Simulation summary

Task: estimate the GGA-PBE result for MnTiAsBi (P3m1, #156).
Answer: density of states within about 0.2 eV of the Fermi level 0.741 states/eV per atom, mean Fermi velocity 3.172 10⁵ m/s, spin polarisation near the Fermi level 7.30 % and largest spin moment on one atom 3.248 μB

Task: estimate the GGA-PBEsol result for AlIn2Sb3 (P3m1, #156).
Answer: volume 32.5 Å³/atom

Q: What does MACE-MPA-0 (machine-learned potential) give for Ti3Si3N8 (P-6)?
A: The bulk modulus is 122 GPa.

Experiment gives unstrained TiSi2 (Fddd) a volume of 14.14 Å³/atom (diffraction).
Q: What does GGA-PBE give for C54 TiSi2 (Fddd) (+1.5% biaxial strain in the (001) plane)?
A: The volume is 14.6 Å³/atom.

Task: estimate the r²SCAN result for CdZn3Te4 (P3m1) (+1.5% uniaxial strain along [0001], other dimensions held).
Answer: computed band gap 1.23 eV

Task: estimate the MACE-MPA-0 (machine-learned potential) result for Sr2ZrHfO6 (I4/m).
Answer: energy relative to the Amm2 structure -34.63 meV/atom

Q: What does WC give for AgCo (P-6m2, #187)?
A: The density of states within about 0.2 eV of the Fermi level is 1.098 states/eV per atom, the mean Fermi velocity is 3.158 10⁵ m/s, the spin polarisation near the Fermi level is -72.01 % and the largest spin moment on one atom is 1.785 μB.

Task: estimate the PW91 result for ZrGeSi2O8 (C2) (-3% biaxial strain in the (100) plane).
Answer: mean electron effective mass 0.71 m_e

Q: What does GW (G₀W₀@PBE) give for B1 magnesium sulfide?
A: The computed band gap is 4.25 eV.

Task: estimate the PET-OMAD-S (machine-learned potential) result for NbTi2Si6 (C222) (+0.75% uniaxial strain along [010]).
Answer: energy relative to the unstrained cell 0.620 meV/atom and uniaxial stress, positive in tension 1.886 GPa

Q: What does GGA-PBEsol give for Fe2PdPt (C2/m, #12)?
A: The mean distance from the Fe site to its 12 nearest neighbours is 2.665 Å.

Q: What does rSCAN give for Ag3SbTe4 (Pm-3m, #221)?
A: The computed band gap is 0.00 eV.